Calculated properties

MgZn$_{4}$O$_{5}$ [R-3m, #166]; DFT (PBE); unit-cell edge length a 3.057 angstrom; c-axis length 37.38 angstrom; mass density 6.026 g cm⁻³; mean nearest-neighbour distance 2.154 angstrom
double perovskite Cs2AgInBr6 [Fm-3m], at 1.5 GPa; DFT (PBEsol); unit-cell edge length a 10.75 angstrom; mass density 5.176 g cm⁻³; mean nearest-neighbour distance 2.897 angstrom; minimum first-shell distance around Cs 3.800 angstrom; longest Cs bond length in the first coordination shell 3.800 angstrom; volume strain ε$_{V}$ -4.489 % [experiment: Cs2AgInBr6 (cubic double perovskite, Fm-3m) at ambient pressure: a = 11 Å (powder, XRD)]
Hf$_{2}$ZrTiN$_{4}$ [Pmm2, #25]; DFT (PBE); unit-cell edge length a 3.185 angstrom; lattice parameter b 4.493 angstrom; c-axis length 6.354 angstrom; mass density 10.09 g cm⁻³; mean nearest-neighbour distance 2.226 angstrom; minimum first-shell distance around N 2.189 angstrom
Ho$_{2}$MnCo$_{2}$Al [Amm2, #38]; DFT (PBE); unit-cell edge length a 8.353 angstrom; lattice parameter b 5.315 angstrom; c-axis length 9.023 angstrom